Computed values

La5CoSn in P4/mmm, no. 123 / GGA-PBEsol / atomic volume: 27.9 Å^3/atom
Bi2Sb2S3Te3 in Pm, no. 6 / HSE06+D3 / atomic volume: 30.1 Å^3/atom
Mg8SeTe7 in Pmm2 / optPBE-vdW / atomic volume: 33.5 Å^3/atom
SrCaCo4Ga3B in C2, no. 5 / GGA-PBEsol / atomic volume: 16.1 Å^3/atom
lithium metathioborate in I-42d, no. 122 / MACE-MPA-0 (machine-learned potential) / atomic volume: 14.9 Å^3/atom
AgAuS2 in C2/m, no. 12 / SevenNet-0 (machine-learned potential) / atomic volume: 22.5 Å^3/atom
CrPt3 in P6_3/mmc, no. 194 / r²SCAN / atomic volume: 14.9 Å^3/atom; vs observed: CrPt3 (Pm-3m): volume 14.52 Å³/atom (diffraction)
Zr2Ag2In3Sn in Fmmm / r²SCAN+rVV10 / atomic volume: 20.5 Å^3/atom
NbReS2Te2 in Imm2, no. 44 / PET-MAD-S 1.6 (machine-learned potential) / atomic volume: 23.2 Å^3/atom
Ag4CdHgSn2S4Se4 in P1, no. 1 / GGA-PBEsol / atomic volume: 25.5 Å^3/atom
InGa4P5 in R3m / GGA-PBEsol / atomic volume: 21.1 Å^3/atom
BeCu2GeSe4 in Amm2, no. 38 / GGA-PBEsol / atomic volume: 20.0 Å^3/atom
RuIr3Pt2Ni2Si8 in Cm / N12 / atomic volume: 13.0 Å^3/atom
ordered La2Te0.75S2.25 in C2, no. 5 / HSE / atomic volume: 33.4 Å^3/atom
WPt2 in Cmcm / PET-OMat-S (machine-learned potential) / atomic volume: 15.5 Å^3/atom
IrSnSe in P21/c / PET-MAD-S 1.6 (machine-learned potential) / atomic volume: 20.3 Å^3/atom
CsNaMg2Bi2 in P4mm / PET-MAD-S 1.6+D3(BJ) (machine-learned potential) / atomic volume: 34.7 Å^3/atom
Sc2BiSbTe6 in Pm, no. 6 / PET-OMat-S+D3(BJ) (machine-learned potential) / atomic volume: 30.3 Å^3/atom
HfGeSi2O8 in Cmm2, no. 35 / HSE / atomic volume: 9.3 Å^3/atom
In2Ga4Te5Se in Cm, no. 8 / HSE06+D3 / atomic volume: 31.6 Å^3/atom
InAl3As2Sb2 in Cm, no. 8 / r²SCAN / atomic volume: 27.4 Å^3/atom
Ba6SbAsCl2Br4 in I4/mmm, no. 139 / DFT-LDA / atomic volume: 38.6 Å^3/atom
HfAgGe2 in P4/nmm, no. 129 / r²SCAN / atomic volume: 17.7 Å^3/atom
In4Se3S in Pm / HSE06+D3 / atomic volume: 29.3 Å^3/atom